Calculated properties

PBEsol predicts that HfVO4 [P-421m] (+2% biaxial strain in the (001) plane) has a magnetic moment of 0.17 μB/atom.
r2SCAN predicts that MgMnSe2 [P-4m2] (at 0.5 gigapascals) has a magnetic moment of 0.00 μB/atom.
r2SCAN gives BaFeO3 [Pm-3m] (under +0.75% shear between [001] and [110]) a magnetic moment of 0.80 μB/atom. Measurements on unstrained BaFeO3 (cubic perovskite, Pm-3m) find a saturation moment per atom of 0.7 μB (powder, in a saturating field, magnetisation).
PBE gives FePd [C2/m] a magnetic moment of 1.62 μB/atom. In experiments on FePd (alloy, Fm-3m), the saturation moment per atom is 1.685 μB (magnetic induction).
rSCAN predicts that Cs4MnNi3F12 [R-3m] has a magnetic moment of 0.55 μB/atom.
LDA (VWN) gives CaMnBi2 [P4/nmm] (-3% (110) biaxial strain) a magnetic moment of 0.00 μB/atom.
TPSS gives TiIrCoNi [Pmmm] a magnetic moment of 0.28 μB/atom.
PBEsol predicts that VTiO4 [Cmmm] has a magnetic moment of 0.17 μB/atom.
r2SCAN gives cubic MnZrF6 [Fm-3m] a magnetic moment of 0.62 μB/atom.
r2SCAN predicts that CoNiZnF6 [P42nm] has a magnetic moment of 0.11 μB/atom.
PBEsol gives ScFe2BiO6 [R3] a magnetic moment of 0.60 μB/atom.
revPBE predicts that Fe2Ni5 [C2/m] has a magnetic moment of 1.18 μB/atom.
r2SCAN gives SrTlNiF6 [P-31c] a magnetic moment of 0.00 μB/atom.
PBEsol predicts that rutile MnF2 [P42/mnm] (+2.4% biaxial strain in the (001) plane) (remark: not the ground state) has a magnetic moment of 1.67 μB/atom.
PBEsol gives Ce2MnN2Cl2 [I4/mmm] (+1% uniaxial strain along [001]) (remark: doubtful) a magnetic moment of 0.22 μB/atom.
PBE+U gives Y4Ni3O10 [I4/mmm] a magnetic moment of 0.23 μB/atom.
PBEsol predicts that HfCr3N4 [Cmmm] (in the unit cell of HfTi3N4) has a magnetic moment of 1.03 μB/atom.
PBE predicts that VFeC [P3m1] (at 8 gigapascals) has a magnetic moment of 0.27 μB/atom.
PBE+U gives GdWBC [Pnma] a magnetic moment of 0.00 μB/atom.
LDA predicts that Ca2MnZnO6 [P4/mmm] has a magnetic moment of 0.17 μB/atom.
PBE predicts that SrCr2As2 [I4/mmm] (uniaxial strain ε = +1.2% along [001]) has a magnetic moment of 0.00 μB/atom.
PBEsol predicts that Sr3VMnO8 [R3m] ((0001) biaxial strain, ε∥ = +3%, ε⊥ = 0) has a magnetic moment of 0.15 μB/atom.
PBE+D3(BJ) gives AlVAs2I2 [Amm2] (uniaxial strain ε = -1.5% along [100]) a magnetic moment of 0.00 μB/atom.
r2SCAN gives Cu6CoO4 [P42/nmc] a magnetic moment of 0.00 μB/atom.
PBE gives Cu2Co3Ni3 [R-3m] (at 20 GPa) a magnetic moment of 0.79 μB/atom.
PBEsol predicts that VTaO2Se2 [Cmmm] has a magnetic moment of 0.00 μB/atom.
PBEsol gives PdCoNi2 [F-43m] a magnetic moment of 0.85 μB/atom.
PBE predicts that Co2Au3 [R-3m] has a magnetic moment of 0.73 μB/atom.
r2SCAN gives Ba4VOs2O12 [R-3m] a magnetic moment of 0.26 μB/atom.
MS2 predicts that ZnMn2O4 [Imma] ((001) biaxial strain, ε∥ = +1%, ε⊥ = 0) has a magnetic moment of 0.29 μB/atom.
r2SCAN predicts that KNi2F5 [Imma] has a magnetic moment of 0.50 μB/atom.
PBEsol predicts that FeCoPt [Imm2] (uniaxial strain ε = +2% along [010]) has a magnetic moment of 1.58 μB/atom.